Simulation summary

With LDA, we obtain for AsRuO3 (space group R3m) (-1.6% biaxial strain in the (0001) plane) an average volume per atom of 12.4 A^3/atom.

Calculations on Ta2RuN3 (space group P3) with MACE-MPA-0 (machine-learned potential) yield an average volume per atom of 11.0 A^3/atom.

Calculations on L10 NiCu (space group No. 123) (+3% biaxial strain in the (100) plane) with EAM (force field) yield an average volume per atom of 12.0 A^3/atom.

Calculations on monoclinic ordered NiGe0.25Si0.75 (space group No. 4) (-3% biaxial strain in the (001) plane) with PBEsol yield an average volume per atom of 12.0 A^3/atom.

With SevenNet-0 (machine-learned potential), we obtain for hexagonal titanium oxide (TiO2) (space group No. 180) (-1.5% biaxial strain in the (11-20) plane) an average volume per atom of 20.0 A^3/atom. In the lab, unstrained TiO2 (P42/mnm) shows a volume of 10.41 Å³/atom (diffraction).

Calculations on wurtzite GaN (at 3 GPa) with Stillinger-Weber (force field) yield an average volume per atom of 11.3 A^3/atom. As measured, GaN (P63mc) at ambient pressure has a volume of 11.52 Å³/atom (diffraction).

Calculations on tetragonal HfTiCN (space group No. 123) with MS2 yield an average volume per atom of 10.9 A^3/atom.

With PET-MAD-S 1.6 (machine-learned potential), we obtain for rhombohedral ordered Ga0.25Al0.75P0.25As0.75 (space group No. 160) (+2% biaxial strain in the (0001) plane) an average volume per atom of 23.0 A^3/atom.

With PET-OMat-S (machine-learned potential), we obtain for tetragonal hafnium tin selenide (HfSnSe4) (space group No. 115) (at 1.5 GPa) an average volume per atom of 25.0 A^3/atom.

With WC, we obtain for w-InN an average volume per atom of 15.4 A^3/atom. Experiment gives it a volume of 15.39 Å³/atom (diffraction).

With LDA, we obtain for Ba6ZrSnO2 (space group P4/mmm) an average volume per atom of 30.8 A^3/atom.

With PBEsol, we obtain for rhombohedral bismuth indium sulfide (BiInS3) (space group No. 161) an average volume per atom of 24.5 A^3/atom.

Calculations on alpha-quartz SiO2 with rigid-ion Morse (force field) yield an average volume per atom of 12.7 A^3/atom. In experiments on it, the volume is 12.55 Å³/atom (diffraction).

With PET-OMAD-S (machine-learned potential), we obtain for tetragonal ordered GaSb0.25As0.5P0.25 (space group No. 111) (+2% biaxial strain in the (001) plane) an average volume per atom of 23.8 A^3/atom.

With PBEsol, we obtain for tetragonal ordered HfVGe0.5Si0.5 (space group No. 99) an average volume per atom of 15.8 A^3/atom.

With LDA, we obtain for GeSnO4 (space group Cmmm) (-1.5% uniaxial strain along [010]) an average volume per atom of 10.2 A^3/atom.